1. modified-fluorite O2Ru: PET-OMat-S (machine-learned potential) volume 10 Å³/atom [observed: O2Ru (P42/mnm): volume = 10.46 Å³/atom (diffraction)]
2. FeNi6Pt (Fm-3m): EAM (force field) volume 11 Å³/atom